Computed values

Boltzmann equation in the hybrid HSE06 gives Cu2MgSiTe4 (space group I-42m) a coherence (tunnelling) conductivity normalised to total κL at room temperature (HSE06 + BTE) of 1.40 %, a max-to-min anisotropy ratio of the phonon thermal conductivity at room temperature from HSE06 BTE calculations of 1.20, a lattice thermal conductivity along the least conductive direction at room temperature (BTE, HSE06) of 4.82 W m-1 K-1, an average frequency-normalised phonon broadening at room temperature at the HSE06 level of 1.3 % and a mean phonon thermal conductivity at room temperature from Boltzmann transport with the HSE06 hybrid functional of 5.46 W m-1 K-1.
Boltzmann equation in the hybrid HSE06 gives SrLaMgRuO6 (space group Pc, monoclinic) a coherence (tunnelling) conductivity normalised to total κL at room temperature (HSE06 + BTE) of 12.45 % and an average frequency-normalised phonon broadening at room temperature at the HSE06 level of 2.7 %.
Boltzmann equation in the hybrid HSE06 predicts that Cr5(PO4)4 (space group P-1, triclinic) has a coherence (tunnelling) conductivity normalised to total κL at room temperature (HSE06 + BTE) of 10.27 % and a mean relative phonon linewidth at room temperature (BTE, HSE06) of 1.91 %.
Boltzmann equation in the hybrid HSE06 predicts that CdP4 (space group P21/c) has a coherence (tunnelling) conductivity normalised to total κL at room temperature (HSE06 + BTE) of 13.05 %, a max-to-min anisotropy ratio of the phonon thermal conductivity at room temperature from HSE06 BTE calculations of 2.33, a lattice thermal conductivity along the least conductive direction at room temperature (BTE, HSE06) of 0.62 W m-1 K-1, a mean relative phonon linewidth at room temperature (BTE, HSE06) of 6.38 %, a mean phonon thermal conductivity at room temperature from Boltzmann transport with the HSE06 hybrid functional of 1.07 W m-1 K-1 and an average lattice thermal conductivity at room temperature for a grain size of 20 nm (HSE06) of 0.889 W m-1 K-1.
Boltzmann equation in the hybrid HSE06 predicts that VOF2 (space group Cc) has a coherence (tunnelling) conductivity normalised to total κL at room temperature (HSE06 + BTE) of 6.47 % and a mean relative phonon linewidth at room temperature (BTE, HSE06) of 2.22 %.
Boltzmann equation in the hybrid HSE06 predicts that orthorhombic FeSi2 has a coherence (tunnelling) conductivity normalised to total κL at room temperature (HSE06 + BTE) of 2.62 %, a max-to-min anisotropy ratio of the phonon thermal conductivity at room temperature from HSE06 BTE calculations of 1.05, a lattice thermal conductivity along the least conductive direction at room temperature (BTE, HSE06) of 28.44 W m-1 K-1, a mean relative phonon linewidth at room temperature (BTE, HSE06) of 0.33 % and an orientation-averaged phonon thermal conductivity at room temperature calculated with the HSE06 hybrid functional of 29.03 W m-1 K-1. Experiment gives it a thermal conductivity of 4 W/(m K) (β, 300 K, lattice part).
Boltzmann equation in the hybrid HSE06 gives Ho2O2(SO4) (space group C2/c, monoclinic) a coherence (tunnelling) conductivity normalised to total κL at room temperature (HSE06 + BTE) of 10.19 %, a max-to-min anisotropy ratio of the phonon thermal conductivity at room temperature from HSE06 BTE calculations of 2.44, a lattice thermal conductivity along the least conductive direction at room temperature (BTE, HSE06) of 1.77 W m-1 K-1, a mean relative phonon linewidth at room temperature (BTE, HSE06) of 2.07 % and an orientation-averaged phonon thermal conductivity at room temperature calculated with the HSE06 hybrid functional of 3.26 W m-1 K-1.
Boltzmann equation in the hybrid HSE06 gives Sc2O2S (space group P63/mmc) a coherence (tunnelling) conductivity normalised to total κL at room temperature (HSE06 + BTE) of 1.93 %, a max-to-min anisotropy ratio of the phonon thermal conductivity at room temperature from HSE06 BTE calculations of 1.45, a phonon thermal conductivity κph at room temperature in the direction of poorest heat conduction, calculated with HSE06 of 11.29 W m-1 K-1, a mean relative phonon linewidth at room temperature (BTE, HSE06) of 1.09 % and a mean phonon thermal conductivity at room temperature from Boltzmann transport with the HSE06 hybrid functional of 14.69 W m-1 K-1.
Boltzmann equation in the hybrid HSE06 predicts that Sr4SnN4 (space group P-1, triclinic) has a coherence (tunnelling) conductivity normalised to total κL at room temperature (HSE06 + BTE) of 13.65 %, a max-to-min anisotropy ratio of the phonon thermal conductivity at room temperature from HSE06 BTE calculations of 1.28, a phonon thermal conductivity κph at room temperature in the direction of poorest heat conduction, calculated with HSE06 of 2.39 W m-1 K-1, a mean relative phonon linewidth at room temperature (BTE, HSE06) of 2.95 % and a mean phonon thermal conductivity at room temperature from Boltzmann transport with the HSE06 hybrid functional of 2.64 W m-1 K-1.
Boltzmann equation in the hybrid HSE06 predicts that YTi2O5 (space group Pmn2_1, orthorhombic) has a coherence (tunnelling) conductivity normalised to total κL at room temperature (HSE06 + BTE) of 7.83 % and a mean relative phonon linewidth at room temperature (BTE, HSE06) of 1.96 %.
Boltzmann equation in the hybrid HSE06 gives AlVO3 (space group R-3) a coherence (tunnelling) conductivity normalised to total κL at room temperature (HSE06 + BTE) of 2.08 % and a mean relative phonon linewidth at room temperature (BTE, HSE06) of 0.98 %.
Boltzmann equation in the hybrid HSE06 gives LuYO2(O2) (space group Cm) a coherence (tunnelling) conductivity normalised to total κL at room temperature (HSE06 + BTE) of 1.11 %, a max-to-min anisotropy ratio of the phonon thermal conductivity at room temperature from HSE06 BTE calculations of 1.40, a lattice thermal conductivity along the least conductive direction at room temperature (BTE, HSE06) of 11.66 W m-1 K-1, a mean relative phonon linewidth at room temperature (BTE, HSE06) of 1.29 %, a mean phonon thermal conductivity at room temperature from Boltzmann transport with the HSE06 hybrid functional of 14.58 W m-1 K-1 and an average lattice thermal conductivity at room temperature for a grain size of 20 nm (HSE06) of 5.1 W m-1 K-1.
Boltzmann equation in the hybrid HSE06 gives Y2GaP (space group Cmcm, orthorhombic) a coherence (tunnelling) conductivity normalised to total κL at room temperature (HSE06 + BTE) of 1.00 % and an average frequency-normalised phonon broadening at room temperature at the HSE06 level of 0.7 %.
Boltzmann equation in the hybrid HSE06 gives Ca2Zr7O16 (space group R-3, rhombohedral) a coherence (tunnelling) conductivity normalised to total κL at room temperature (HSE06 + BTE) of 17.00 %, a max-to-min anisotropy ratio of the phonon thermal conductivity at room temperature from HSE06 BTE calculations of 1.04, a lattice thermal conductivity along the least conductive direction at room temperature (BTE, HSE06) of 4.49 W m-1 K-1, a mean relative phonon linewidth at room temperature (BTE, HSE06) of 2.87 %, a mean phonon thermal conductivity at room temperature from Boltzmann transport with the HSE06 hybrid functional of 4.61 W m-1 K-1 and an average lattice thermal conductivity at room temperature for a grain size of 20 nm (HSE06) of 2.38 W m-1 K-1.
Boltzmann equation in the hybrid HSE06 gives ZrAuIn (space group F-43m, cubic) a coherence (tunnelling) conductivity normalised to total κL at room temperature (HSE06 + BTE) of 0.49 %, a max-to-min anisotropy ratio of the phonon thermal conductivity at room temperature from HSE06 BTE calculations of 1.00, a lattice thermal conductivity along the least conductive direction at room temperature (BTE, HSE06) of 13.61 W m-1 K-1, a mean relative phonon linewidth at room temperature (BTE, HSE06) of 0.48 % and an orientation-averaged phonon thermal conductivity at room temperature calculated with the HSE06 hybrid functional of 13.61 W m-1 K-1.
Boltzmann equation in the hybrid HSE06 gives orthorhombic perovskite PrGaO3 a coherence (tunnelling) conductivity normalised to total κL at room temperature (HSE06 + BTE) of 9.41 %, a max-to-min anisotropy ratio of the phonon thermal conductivity at room temperature from HSE06 BTE calculations of 1.30, a lattice thermal conductivity along the least conductive direction at room temperature (BTE, HSE06) of 5.04 W m-1 K-1, a mean relative phonon linewidth at room temperature (BTE, HSE06) of 2.71 %, a mean phonon thermal conductivity at room temperature from Boltzmann transport with the HSE06 hybrid functional of 5.91 W m-1 K-1 and an average lattice thermal conductivity at room temperature for a grain size of 20 nm (HSE06) of 2.68 W m-1 K-1.
Boltzmann equation in the hybrid HSE06+D3 gives Sb8Te9 (space group R-3m, rhombohedral) (remark: relaxed again to a c axis 7% shorter than its try's) a coherence (tunnelling) conductivity normalised to total κL at room temperature (HSE06 + BTE) of 17.34 % and an average frequency-normalised phonon broadening at room temperature at the HSE06 level of 2.2 %.
Boltzmann equation in the hybrid HSE06 gives GeS2 (space group I-42d) a coherence (tunnelling) conductivity normalised to total κL at room temperature (HSE06 + BTE) of 1.06 %, a HSE06 anisotropy ratio (max/min) of the lattice thermal conductivity at room temperature of 1.24, a phonon thermal conductivity κph at room temperature in the direction of poorest heat conduction, calculated with HSE06 of 7.21 W m-1 K-1, an average frequency-normalised phonon broadening at room temperature at the HSE06 level of 0.6 % and a mean phonon thermal conductivity at room temperature from Boltzmann transport with the HSE06 hybrid functional of 7.79 W m-1 K-1.
Boltzmann equation in the hybrid HSE06 predicts that CuCdAlTe3 (space group Cm) has a coherence (tunnelling) conductivity normalised to total κL at room temperature (HSE06 + BTE) of 1.05 %, a max-to-min anisotropy ratio of the phonon thermal conductivity at room temperature from HSE06 BTE calculations of 1.22, a lattice thermal conductivity along the least conductive direction at room temperature (BTE, HSE06) of 4.76 W m-1 K-1, a mean relative phonon linewidth at room temperature (BTE, HSE06) of 1.54 % and an orientation-averaged phonon thermal conductivity at room temperature calculated with the HSE06 hybrid functional of 5.15 W m-1 K-1.
Boltzmann equation in the hybrid HSE06 predicts that Cu3MgV4O14 (space group P1) has a coherence (tunnelling) conductivity normalised to total κL at room temperature (HSE06 + BTE) of 30.49 % and a mean relative phonon linewidth at room temperature (BTE, HSE06) of 3.67 %.
Boltzmann equation in the hybrid HSE06 gives Hf2N2S (space group Immm) a coherence (tunnelling) conductivity normalised to total κL at room temperature (HSE06 + BTE) of 0.72 %, a max-to-min anisotropy ratio of the phonon thermal conductivity at room temperature from HSE06 BTE calculations of 2.39, a lattice thermal conductivity along the least conductive direction at room temperature (BTE, HSE06) of 8.45 W m-1 K-1, a mean relative phonon linewidth at room temperature (BTE, HSE06) of 1.53 %, a mean phonon thermal conductivity at room temperature from Boltzmann transport with the HSE06 hybrid functional of 15.78 W m-1 K-1 and an average lattice thermal conductivity at room temperature for a grain size of 20 nm (HSE06) of 5.4 W m-1 K-1.
Boltzmann equation in the hybrid HSE06 gives TiSnO4 (space group Cmm2) a coherence (tunnelling) conductivity normalised to total κL at room temperature (HSE06 + BTE) of 3.79 %, a HSE06 anisotropy ratio (max/min) of the lattice thermal conductivity at room temperature of 1.91, a phonon thermal conductivity κph at room temperature in the direction of poorest heat conduction, calculated with HSE06 of 8.74 W m-1 K-1, an average frequency-normalised phonon broadening at room temperature at the HSE06 level of 3.4 % and a mean phonon thermal conductivity at room temperature from Boltzmann transport with the HSE06 hybrid functional of 12.96 W m-1 K-1.
Boltzmann equation in the hybrid HSE06 predicts that Gd2MoO6 (space group C2/c) has a coherence (tunnelling) conductivity normalised to total κL at room temperature (HSE06 + BTE) of 23.15 % and a mean relative phonon linewidth at room temperature (BTE, HSE06) of 2.65 %.
Boltzmann equation in the hybrid HSE06 predicts that Ca5Sb2Te2 (space group Cmce, orthorhombic) has a coherence (tunnelling) conductivity normalised to total κL at room temperature (HSE06 + BTE) of 22.45 %, a HSE06 anisotropy ratio (max/min) of the lattice thermal conductivity at room temperature of 1.18, a phonon thermal conductivity κph at room temperature in the direction of poorest heat conduction, calculated with HSE06 of 0.79 W m-1 K-1, an average frequency-normalised phonon broadening at room temperature at the HSE06 level of 3.8 % and a mean phonon thermal conductivity at room temperature from Boltzmann transport with the HSE06 hybrid functional of 0.88 W m-1 K-1.
Boltzmann equation in the hybrid HSE06 gives Ag2CdO4 (space group I4_1/amd, tetragonal) a coherence (tunnelling) conductivity normalised to total κL at room temperature (HSE06 + BTE) of 3.78 %, a max-to-min anisotropy ratio of the phonon thermal conductivity at room temperature from HSE06 BTE calculations of 8.97, a lattice thermal conductivity along the least conductive direction at room temperature (BTE, HSE06) of 2.52 W m-1 K-1, a mean relative phonon linewidth at room temperature (BTE, HSE06) of 1.65 % and an orientation-averaged phonon thermal conductivity at room temperature calculated with the HSE06 hybrid functional of 15.9 W m-1 K-1.
Boltzmann equation in the hybrid HSE06 gives Gd3GaO6 (space group Cmc2_1, orthorhombic) a coherence (tunnelling) conductivity normalised to total κL at room temperature (HSE06 + BTE) of 8.89 % and an average frequency-normalised phonon broadening at room temperature at the HSE06 level of 2.2 %.
Boltzmann equation in the hybrid HSE06 gives ZnIn4P4S (space group R3m) a coherence (tunnelling) conductivity normalised to total κL at room temperature (HSE06 + BTE) of 0.93 %, a max-to-min anisotropy ratio of the phonon thermal conductivity at room temperature from HSE06 BTE calculations of 1.05, a lattice thermal conductivity along the least conductive direction at room temperature (BTE, HSE06) of 10.65 W m-1 K-1, a mean relative phonon linewidth at room temperature (BTE, HSE06) of 1.52 %, a mean phonon thermal conductivity at room temperature from Boltzmann transport with the HSE06 hybrid functional of 10.84 W m-1 K-1 and an average lattice thermal conductivity at room temperature for a grain size of 20 nm (HSE06) of 2.28 W m-1 K-1.
Boltzmann equation in the hybrid HSE06 predicts that chalcopyrite LiInSe2 (space group I-42d) has a coherence (tunnelling) conductivity normalised to total κL at room temperature (HSE06 + BTE) of 1.15 %, a max-to-min anisotropy ratio of the phonon thermal conductivity at room temperature from HSE06 BTE calculations of 1.40, a phonon thermal conductivity κph at room temperature in the direction of poorest heat conduction, calculated with HSE06 of 6.52 W m-1 K-1, a mean relative phonon linewidth at room temperature (BTE, HSE06) of 1.22 % and a mean phonon thermal conductivity at room temperature from Boltzmann transport with the HSE06 hybrid functional of 7.40 W m-1 K-1. As measured, LiInSe2 (Pna21) has a thermal conductivity of 4.9 W/(m K) (295 K).
Boltzmann equation in the hybrid HSE06 predicts that LiGeBO4 (space group I-4, tetragonal) has a coherence (tunnelling) conductivity normalised to total κL at room temperature (HSE06 + BTE) of 0.66 %, a max-to-min anisotropy ratio of the phonon thermal conductivity at room temperature from HSE06 BTE calculations of 1.01, a lattice thermal conductivity along the least conductive direction at room temperature (BTE, HSE06) of 20.24 W m-1 K-1, a mean relative phonon linewidth at room temperature (BTE, HSE06) of 0.89 % and an orientation-averaged phonon thermal conductivity at room temperature calculated with the HSE06 hybrid functional of 20.28 W m-1 K-1.
Boltzmann equation in the hybrid HSE06 predicts that Na3Mg2SbS6 (space group C2/m) has a coherence (tunnelling) conductivity normalised to total κL at room temperature (HSE06 + BTE) of 14.00 %, a max-to-min anisotropy ratio of the phonon thermal conductivity at room temperature from HSE06 BTE calculations of 1.68, a lattice thermal conductivity along the least conductive direction at room temperature (BTE, HSE06) of 1.78 W m-1 K-1, a mean relative phonon linewidth at room temperature (BTE, HSE06) of 2.50 % and an orientation-averaged phonon thermal conductivity at room temperature calculated with the HSE06 hybrid functional of 2.5 W m-1 K-1.
Boltzmann equation in the hybrid HSE06 gives ZnAlON (space group Pmc2_1, orthorhombic) a coherence (tunnelling) conductivity normalised to total κL at room temperature (HSE06 + BTE) of 0.62 %, a max-to-min anisotropy ratio of the phonon thermal conductivity at room temperature from HSE06 BTE calculations of 1.31, a lattice thermal conductivity along the least conductive direction at room temperature (BTE, HSE06) of 22.86 W m-1 K-1, a mean relative phonon linewidth at room temperature (BTE, HSE06) of 1.04 % and an orientation-averaged phonon thermal conductivity at room temperature calculated with the HSE06 hybrid functional of 26.5 W m-1 K-1.
Boltzmann equation in the hybrid HSE06 predicts that AgHg2AlS4 (space group I-42m) has a coherence (tunnelling) conductivity normalised to total κL at room temperature (HSE06 + BTE) of 15.10 %, a HSE06 anisotropy ratio (max/min) of the lattice thermal conductivity at room temperature of 1.16, a phonon thermal conductivity κph at room temperature in the direction of poorest heat conduction, calculated with HSE06 of 0.77 W m-1 K-1, an average frequency-normalised phonon broadening at room temperature at the HSE06 level of 5.5 % and a mean phonon thermal conductivity at room temperature from Boltzmann transport with the HSE06 hybrid functional of 0.86 W m-1 K-1.